Computed values

Crystal  Symmetry  Case  measured  Functional  Remark  Result
SrCu2Sb2  P4/nmm  (100) surface, 4.6 Å film  -  DFT-r2SCAN  doubtful: it includes the strain energy of another functional's geometry  surface formation energy 0.60 J/m^2
InGa2BP4  P3m1  Pb-on-In substitution (Pb_In), sublattice concentration 1/4  -  DFT-PBEsol  doubtful: it includes the strain energy of another functional's geometry  energy of substitution 1.44 eV
tetragonal rutile VO2(100)  -  11.4-Å-thick slab  -  DFT-PBE  doubtful: it includes the strain energy of another functional's geometry  surface formation energy 0.58 J/m^2
InGa2P3  Cmc21  -  -  DFT-PBE  -  lattice constant a 3.977 Å; lattice parameter b 20.76 Å; cell parameter along the c axis 6.564 Å; ρ 4.255 g cm⁻³; average distance from each atom to its closest neighbor 2.412 Å; smallest interatomic separation 2.376 Å
ScNbGa2(110)  P4/mmm  4.1-Å-thick slab  -  DFT-PBE  -  density of states within about 0.2 eV of the Fermi energy 0.833 states/eV per atom
W3MoS5Se3  Cm  As substituting for Se (site 1 of 3), 1 in 6  -  DFT (LDA)  doubtful: it includes the strain energy of another functional's geometry  energy of substitution 1.42 eV
zincblende AlN(110)  -  20.1-Å-thick slab  bulk AlN (zinc blende, F-43m): band gap = 5.34 eV (indirect)  HSE06@PBE  -  theoretical band gap 4.10 eV
PbCdS2  R-3m  (10-10) surface, 5.8 Å film  -  DFT-PBEsol  -  CBM depth below vacuum 4.01 eV
cubic perovskite SrTiO3  -  -  a = 3.905 Å (cubic perovskite, bulk), density = 5.13 g/cm³ (synthetic)  DFT-PBE  -  lattice constant a 3.941 Å; ρ 4.977 g cm⁻³; average distance from each atom to its closest neighbor 2.134 Å; mean interatomic distance between strontium and its 12 nearest neighbouring atoms 2.787 Å
LiBC  P63/mmc  -  -  DFT (LDA)  doubtful: it includes the strain energy of another functional's geometry  formation energy from the elements -0.43 eV atom⁻¹
WSeS  Cm  -  -  PBE+D3(BJ)  -  mean interatomic distance between sulfur and its 3 nearest neighbouring atoms 2.405 Å; mean interatomic distance between selenium and its 3 nearest neighbouring atoms 2.539 Å
R8 Si  R-3  neutral Si vacancy (site 2 of 2), 32-atom cell  -  DFT-PBE  -  average displacement of first-nearest-neighbor atoms away from the defect site 0.114 Å; largest displacement of a host atom 0.706 Å
MgSn5O6  Pmm2  -  -  MACE-MPA-0+D3(BJ) (machine-learned potential)  -  V/N 17.9 Å³/atom
Mo2SeTe3  P3m1  -  -  rev-vdW-DF2  -  lattice constant a 3.476 Å; cell parameter along the c axis 13.79 Å
WMoSe4  C2/m  -  Mo0.5W0.5Se2 (monolayer, P63/mmc): optical gap = 1.65 eV (monolayer, 12 K, photoluminescence)  HSE06@PBE  -  theoretical band gap 1.24 eV
β-KBiS2  -  -  a = 4.12, c = 22.09 Å (single crystal, single-crystal X-ray diffraction)  DFT-PBE  -  lattice constant a 4.156 Å; cell parameter along the c axis 22.32 Å